Calculated properties

crystal	space group	system	functional	remark	calculated energy gap [eV]	experimental value
CaMg$_2$Sb$_2$	P-3m1, #164	uniaxial strain ε = -0.5% along [11-20]	HSE06@PBE	-	1.44	-
La$_2$ScAlO$_6$	P4/mmm, #123	external pressure of 4.5 GPa	HSE06	-	4.38	-
Cs$_2$LiInCl$_6$	P4/mmm, #123	(001) in-plane biaxial strain of +1.6%	PBE	-	1.02	-
ordered Sn$_{0.875}$Si$_{0.125}$	P-43m, #215	-	HSE06	-	0.00	-
Al4P3As	Cm	+2.4% biaxial strain in the (001) plane	GW (G₀W₀@PBE)	-	2.01	-
SnHgSe$_2$	-	nanosheet	HSE06	-	0.00	-
W4Ta3	I4mm	-	WC	-	0.00	-
ordered AlSe$_{0.5}$S$_{0.5}$	-	nanosheet, biaxial in-plane strain ε = +1.5%	HSE06	-	2.74	-
WMo$_2$VTe$_8$	Pm, #6	ε$_{biax}$ = +2.4% in the (001) plane, all other strains zero	r²SCAN+rVV10	-	0.00	-
SrPb	Cmcm, #63	-	WC	-	0.00	-
AlBN$_2$	C2/m, #12	external pressure of 4.5 GPa	HSE06@PBE	-	3.90	-
BiAlO3	R3c	at 5 GPa	PBEsol	-	2.77	-
B2 RuAl	Pm-3m	+3% biaxial strain in the (001) plane, other dimensions held	PBEsol	-	0.00	unstrained RuAl (Pm-3m): band gap 0 eV (metallic, no gap)
ZrBeSi	P63/mmc	-1.5% biaxial strain in the (10-10) plane	revTPSS	-	0.00	-
WSeTe	P-6m2, #187	-	HSE06@PBE	-	1.14	-
CuV2S4	Fd-3m	at 3 GPa	vdW-DF-cx	-	0.00	CuV2S4 (spinel, Fd-3m) at ambient pressure: band gap 0 eV (a metal, no gap)
Ge2 S1 Sb2 Se1 Te3	#8	-	PBEsol	doubtful: the gap is so narrow that the bands may be crossed or inverted	0.02	-
ScCl$_3$ (scandium(III) chloride)	-	nanosheet	PBE	-	3.92	-
wurtzite Si$_{0.5}$Ge$_{0.5}$	-	-	GW (G₀W₀@PBE)	-	0.89	Si0.5Ge0.5 (alloy, amorphous): optical gap 1.45 eV (film, hydrogenated a-Si,Ge:H, about 50 at.% Ge, glow discharge, Tauc plot)
Mg2STe	P3m1	-1.2% biaxial strain in the (11-20) plane	PBEsol0	-	2.91	-
Co$_5$Rh	Pmm2, #25	fixed Ru$_5$Rh cell	r2SCAN	-	0.00	-
alpha-lithium nitride	-	-	BLYP	-	1.34	band gap 2.2 eV (300 K)
Li2MgPb	P63/mmc	-	PBE	-	0.00	-
In5Al2PAs6	Imm2	-1.5% biaxial strain in the (001) plane, other dimensions held	LAK	-	1.40	-
ordered Sc$_{0.75}$In$_{0.25}$N	R-3m, #166	(0001) in-plane biaxial strain of -2%	PBEsol	-	0.41	-
SiO$_2$ (silicon dioxide)	C2/m, #12	-	LDA	-	5.38	SiO2 (phase not stated): band gap 9.0 eV (indirect)
ordered Al$_{0.5}$Ga$_{1.5}$O$_3$	Cm, #8	ε$_{biax}$ = +1.5% in the (001) plane, all other strains zero	HSE06@PBE	-	4.25	Al0.5Ga1.5O3 (alloy, monoclinic beta, C2/m): band gap 5.15 eV (film, XPS energy loss onset)
Li$_2$BaMgAsPO$_8$	P3, #143	-	HSE06	-	6.30	-
InAl$_2$N$_3$	P3m1, #156	(0001) in-plane biaxial strain of -3%	GW (G₀W₀@PBE)	-	1.90	-
Li$_6$CoMnN$_4$	I222, #23	-	PBEsol	doubtful	0.00	-
LiInPtSn	F-43m, #216	-	PBEsol	-	0.00	-
NaLiNb2O6	R3	-	HSE06@PBE	-	5.14	-